1. NaInGeO4 (Pnma): DFT (r2SCAN) hole self-trapping energy 0.68 eV, separation between the STH level and the top of the valence band 1.80 eV
2. Ir₁₉Al₁₆Si₂₆ (No. 5): DFT (r2SCAN) formation energy -0.64 eV/atom
3. Zr₃Nb₂MnGe₃ (No. 59): DFT (r2SCAN) formation energy -0.70 eV/atom
4. BaIn₂O₄ (No. 14), (101)-oriented surface: DFT (r2SCAN) surface energy 1.04 J m-2
5. LiReO₃ (No. 56): DFT (r2SCAN) bulk elastic modulus 195 GPa
6. NaScPd₆ (No. 123): DFT (r2SCAN) volume per atom 15.8 Å3/atom
7. La₂MgTiO₆ (lanthanum magnesium titanate) (No. 14): DFT (PBEsol) G-modulus 86 GPa, E 218 GPa
8. AlCrS₃ (No. 36): r2SCAN+rVV10 computed band gap Eg 1.48 eV
9. VFe (Pm-3m): DFT (r2SCAN) volume per atom 12.6 Å3/atom [observed: volume = 12.32 Å³/atom (diffraction)]
10. Rb₂Ba₃Mo₃Re₂O₂₀ (No. 82): DFT (r2SCAN) formation energy -2.46 eV/atom
11. MnCoC (P21/c): DFT (r2SCAN) net spin moment 1.22 μB per atom
12. La₂NpO₆ (No. 70), NSP calculation: DFT (r2SCAN) volume per atom 14.4 Å3/atom
13. NaGdO₂ (No. 166): DFT (r2SCAN) bulk elastic modulus 85 GPa
14. NaCr₄Ru(CO)₂₀(C₂HNF₂)₃(CN)F₂ (No. 1): r2SCAN+rVV10 volume per atom 13.8 Å3/atom
15. Sc₂Mo₃O₁₂ (scandium(III) molybdate) (No. 15): DFT (r2SCAN) net spin moment 0.00 μB per atom
16. Rb3MnRh2Sn4O14 (P-1): DFT (r2SCAN) weighted surface energy of the Wulff shape 0.60 J m-2, largest {hkl} Wulff area fraction 54 %, ECS flatness 2.53, elongation ratio of the Wulff shape 1.12, E_form (5 nm NP) -1.594 eV/atom
17. OI-titanium(IV) oxide, (111)-oriented surface: DFT (r2SCAN) surface energy 0.90 J m-2 [observed: TiO2 (brookite, Pbca): mean surface energy = 1 J/m² (calorimetry)]
18. Tl₂WO₄ (thallous tungstate) (No. 2), (2-10)-oriented surface: r2SCAN+rVV10 surface energy 0.34 J m-2
19. Er₄Co₂NiSi₃I (No. 187): DFT (r2SCAN) (remark: 4f moments left out; the magnetic order is undecided) net spin moment 0.00 μB per atom
20. Ba₄PbZn₂Ge₃O₁₄ (No. 4): DFT (r2SCAN) volume per atom 16.8 Å3/atom
21. CaPtSiO₅ (No. 55): DFT (r2SCAN) volumetric mass density 6.53 g/cc, energy relative to the most stable decomposition products 102 meV per atom, cohesive energy per atom 5.51 eV/atom
22. Cs2LiAlAs2 (P-4m2): r2SCAN+rVV10 volume per atom 27.7 Å3/atom
23. ε-Cu₁₅Si₄: DFT (r2SCAN) volume per atom 11.7 Å3/atom [observed: volume = 11.99 Å³/atom (diffraction)]
24. HgW2S4 (R3): r2SCAN+rVV10 volume per atom 19.8 Å3/atom
25. Pd13Tl3 (Pmm2): DFT (r2SCAN) G-modulus 34 GPa, E 95 GPa
26. Lu2Se2S (R-3m): rev-vdW-DF2 volume per atom 25.4 Å3/atom
27. TbNiSiH2 (P63/mmc), (11-24) surface, no spin: DFT (r2SCAN) work function 3.98 eV
28. Mg₂PN₃ (No. 9), (010)-oriented surface: DFT (r2SCAN) ΔE_ads of undissociated H₂ at the r²SCAN level -0.17 eV
29. CsCo20As6 (Cm): DFT (r2SCAN) (remark: the magnetic order is undecided) maximum on-site magnetic moment 1.95 μB, net magnetization 0.22 T, absolute DOS spin polarization at EF 3 %, energy of the lowest non-ferromagnetic order relative to the ferromagnetic state -7 meV per magnetic atom
30. NbS (niobium(II) sulfide) (No. 187), interstitial helium: DFT (r2SCAN) interstitial helium binding energy -3.52 eV, relaxation volume of one He interstitial 6.8 Å^3, change in the cell's net magnetic moment due to a single helium interstitial 0.00 μB
31. MgPdIn (F-43m), (331) surface: DFT (PBEsol) surface energy 0.96 J m-2
32. MgGa4SnTe4I4 (P3m1): DFT (r2SCAN) volumetric mass density 4.91 g/cc, energy relative to the most stable decomposition products 20 meV per atom, cohesive energy per atom 2.79 eV/atom